DFT results

ZrTi2 [P-6m2] by optB88-vdW => calculated energy band gap 0.00 eV
TiSnS4 [C2/m], sheet, 1 layer by LDA => DOS near EF (about ±0.2 eV) 0.163 states/eV per atom
Ag8S3O [F-43m] by PBE => directional harmonic mean hole mass ⟨1/mh*⟩⁻¹ 0.636 m₀, Γ-point frequency of the computational cell's topmost phonon branch 400.9 cm⁻¹
potassium chloropalladite [P4/mmm], +0.75% biaxial strain in the (001) plane by r2SCAN => calculated largest energy gap near the Fermi level 2.278 eV, calculated energy separation between the highest filled and lowest empty states 1.745 eV; vs experimental value: unstrained K2PdCl4 (P4/mmm): optical gap 1.83 eV (single crystal, 8 K, optical absorption)
CrNb2CN2 [Imm2] by SevenNet-0 (machine-learned potential) => formation energy per atom -0.63 eV per atom
FeCoB (010) [Pbcm], 5.0 Å slab by MACE-MPA-0 (machine-learned potential) => E_surf 3.17 J m-2
ordered Ga0.4Al0.6As [Cm], gallium-site germanium (GeGa) (site 1 of 2), 1 of 6 replaced by r2SCAN (remark: doubtful) => lattice constant a 6.988 Å, c-axis length 16.52 Å
TiIrO4 [Cmmm] by LDA => lattice constant a 6.352 Å, unit cell dimension b 6.383 Å, c-axis length 3.037 Å, calculated density 8.202 g/cm³, mean distance to the closest neighbouring atom 1.951 Å, shortest interatomic distance 1.949 Å
ordered Ge0.75Si0.25O2 [Cmmm], germanium-site indium (InGe) (site 2 of 2), 1 of 6 replaced by PBEsol+D3(BJ) (remark: doubtful) => net magnetic moment of the simulation cell (spin only) 0.000 μB, largest on-site spin moment 0.000 μB
PbSnO2 [P4mm], sheet, 2L by LDA => calculated Eg (direct) 1.222 eV
ordered Mg0.5Cd0.5I2 [C2/m], sheet, 4L by PBE0@PBE => VBM depth below vacuum 7.26 eV
Pt2AuAg [C2/m] by PET-OMAD-S (machine-learned potential) => formation energy per atom 0.00 eV per atom